First-principles data

Formula & Symmetry & Case & Functional & Result & measured \\
\hline
AgAl4 & R-3m & +2% uniaxial strain along [11-20], other dimensions held & HSE06 hybrid DFT & computed bandgap 0.00 eV & - \\
antiperovskite Ca3NBi & Pm-3m & under an applied pressure of 1 GPa & DFT (PBEsol) & volume per atom 22.4 Å³ per atom & Ca3NBi (Pm-3m) at ambient pressure: volume = 23.36 Å³/atom (diffraction) \\